Simulation summary

compound; space group; system; theory; remark; calculated band gap [eV]; lab value
Ti3Ru2; P4/mmm; (101) surface, 11.9 Å film; HSEsol; -; 0.00; -
SrMgPdGe2; I-4m2; -; HSE12s; -; 0.00; -
Cu3NiTeSe3; R3m; -; r²SCAN; -; 0.00; -
LiBaP; P63/mmc; (11-20) surface, 6.7 Å film; GGA-PBEsol; -; 0.24; -
TiRu3Al2; P4/mmm; (101) surface, 11.4 Å film; HISS; -; 0.00; -
Na3HoCl6; P21/c; (001) surface, 10.1 Å film; GGA-PBEsol; doubtful: the cells may be in different spin or electronic states, so their differences needn't come from the stated change; 0.78; -
orthorhombic cadmium diphosphide; -; -; HSE; -; 2.13; CdP2 (P43212): band gap 2.02 eV (single crystal, 293 K)
Y2Ni6B; -; (111) surface slab, about 9 Å thick (on the ordered crystal's own axes); HSE; -; 0.00; -